DFT results

Al₆EuFe₆ (space group Immm) | PBE+U | unit cell dimension a 5.009 Å | cell length b 8.587 Å | c 8.705 Å
Pb2NbSnO6 (space group P4mm) | MACE-MPA-0 (machine-learned potential) (remark: doubtful: it relaxed to a cell whose proportions differ from the given one's by over 8%) | E_form -1.84 eV per atom
Si₃Ti₃V₂ (space group P6₃/mcm) | DFT (r2SCAN) | average DOS within approximately ±0.4 eV of the Fermi level 0.621 states/eV per atom
SnGe2SiO8 (space group P3), at 15 GPa | DFT (PBE) | reciprocal of the direction-averaged inverse hole effective mass 1.528 m_0
lead sesquioxide (space group P2₁/c), +1.2% uniaxial strain parallel to [100] | DFT (PBEsol) | atomic volume 15.4 A^3/atom; vs lab value: unstrained Pb2O3 (P21/c): volume 15.28 Å³/atom (diffraction)
PdPtSi₂ (space group Pmc2₁), +3.6% isotropic strain within the (010) plane | SevenNet-0 (machine-learned potential) | atomic volume 15.7 A^3/atom
Co₅Pd₂ (space group C2/m), -1.5% isotropic strain within the (100) plane | MACE-MPA-0 (machine-learned potential) | strain energy Es 5.899 meV atom⁻¹ | average in-plane stress (tensile positive) -5.232 GPa
tin diselenide, free-standing 2D crystal, lattice fixed to that of SnS₂ | hybrid DFT (HSE06) | VBM depth below vacuum 6.12 eV
Au₂Ca₃Hg₂Sr₃ (space group Amm2) | DFT (PBEsol) | unit cell dimension a 4.306 Å | cell length b 11.79 Å | c 11.95 Å | calculated density 6.453 g cm⁻³ | average nearest-neighbor distance ⟨dNN⟩ 3.163 Å | min. Sr–1NN distance 3.216 Å
F₇MnPbRb (space group Cmcm) | PBE+U | atomic volume 16.4 A^3/atom
Fe₂PdPt (space group Pmm2) | DFT-LDA (remark: doubtful: it includes the strain energy of another functional's geometry) | E_form -0.07 eV per atom
WMoO6 (space group P4/n), -1.5% uniaxial strain along [100] | DFT (PBE) | atomic volume 14.0 A^3/atom
ordered Hf₀.₇₅Zr₀.₂₅O₂ (space group Cmmm), external pressure of 5 GPa | DFT (PBE) | atomic volume 10.7 A^3/atom
MgS₂SeZn₂ (space group P3m1), +1.5% isotropic strain within the (0001) plane | vdW-DF-C09 | strain energy Es 3.887 meV atom⁻¹ | average in-plane stress (tensile positive) 1.728 GPa
SnGeSi6O16 (space group C2), -2% biaxial strain in the (010) plane | HSE06@PBE | calculated minimum direct energy gap 5.867 eV
Si₅Sn (space group P3m1) | DFT (r2SCAN) | unit cell dimension a 3.975 Å | c 9.784 Å | calculated density 3.214 g cm⁻³ | average nearest-neighbor distance ⟨dNN⟩ 2.386 Å
C₂HfSi (space group P3m1) | DFT (PBE) (remark: doubtful) | static k value 18.7
ordered GeS₁.₅Se₀.₅ (space group P3m1), lattice fixed to that of Sn₂S₃Se | PBE+D3(BJ) | average nearest-neighbor distance ⟨dNN⟩ 2.533 Å | average Ge-site bond length (6 nearest neighbors) 2.540 Å
Tl2VCS (space group P-6m2) | DFT (PBE) | E_form 0.28 eV per atom
full-Heusler Co₂GaMn | DFT (PBE) | average DOS within approximately ±0.2 eV of the Fermi level 0.586 states/eV per atom | average band velocity magnitude at EF 2.040 10⁵ m/s | spin polarisation near the Fermi level 67.86 % | largest single-site spin moment (m_max) 2.655 Bohr magnetons; vs lab value: ordered moment 3 μB (L21, for Mn)
HfS₂Se₂Zr (space group P3̄m1), +1% isotropic strain within the (0001) plane | PBE+D3(BJ) | unit cell dimension a 3.704 Å | c 11.77 Å | calculated density 5.840 g cm⁻³ | average nearest-neighbor distance ⟨dNN⟩ 2.619 Å | min. S–1NN distance 2.559 Å | first-shell S bond distance (max.) 2.559 Å
MgZn2O3 (space group C222) | AM05 | atomic volume 12.0 A^3/atom
ZrNbCN (space group P4mm), -3% uniaxial strain along [001] | DFT (PBE) | atomic volume 11.5 A^3/atom
ClCsO₃ (space group R3m), -0.75% isotropic strain within the (112̄0) plane | GLLB-SC | calculated energy gap 8.27 eV